DFT results

Measurements on NaMnO2 (C2/m) find a volume of 10.70 Å³/atom (diffraction). Calculations on sodium manganese dioxide (NaMnO2) (space group P-1, No. 2) with PET-OMat-S (machine-learned potential) yield a volume of 11.3 Å³/atom.

With GGA-PBEsol, we obtain for ZnSnBi2 (space group P4/mmm, No. 123) (remark: doubtful: it relaxed to a cell whose proportions differ from the given one's by over 8%) a volume of 25.8 Å³/atom.

With optPBE-vdW, we obtain for Ni2Nb2Si3Ge (space group P4mm, No. 99) a volume of 14.2 Å³/atom.

With MS-B86bl, we obtain for Mn6FeAlO2 (space group Fm-3m, No. 225) a volume of 12.2 Å³/atom.

Calculations on Ti3Pd3Si2Ge (space group P-6, No. 174) with MACE-MPA-0 (machine-learned potential) yield a volume of 15.1 Å³/atom.

With r²SCAN, we obtain for Zr3NbN (space group Pm-3m) (remark: doubtful: two programs disagree under PBEsol) a volume of 18.2 Å³/atom.

Calculations on Y5NiTe4 (space group I4/m, No. 87) with HSE yield a volume of 28.1 Å³/atom.

With PET-OMAD-S (machine-learned potential), we obtain for SnPtS2Te2 (space group Imm2, No. 44) a volume of 25.5 Å³/atom.

With r²SCAN, we obtain for SrAg2GeS2Se2 (space group C2) a volume of 24.2 Å³/atom.

In the lab, PtTi (Pm-3m) shows a volume of 16.26 Å³/atom (diffraction). With r²SCAN, we obtain for PtTi (space group P4/mmm, No. 123) a volume of 15.3 Å³/atom.

With Stillinger-Weber (force field), we obtain for HgZn4S3Se2 (space group Imm2, No. 44) a volume of 22.1 Å³/atom.

With MACE-MPA-0 (machine-learned potential), we obtain for Pd6AuCu (space group P4/mmm, No. 123) (uniaxial strain ∥ [001]: -2.4%) a volume of 15.3 Å³/atom.

Calculations on Fr2NiH4 (space group I4/mmm) with GGA-PBEsol yield a volume of 23.0 Å³/atom.

With vdW-DF3-opt1, we obtain for Ni2GeS4 (space group Fd-3m, No. 227) (+3% biaxial strain parallel to (001)) a volume of 16.7 Å³/atom.

Calculations on SrPdF6 (space group R-3m, No. 166) with HSE yield a volume of 13.3 Å³/atom.

With PET-OMat-S (machine-learned potential), we obtain for KTlZn2P2 (space group P-3m1) a volume of 24.7 Å³/atom.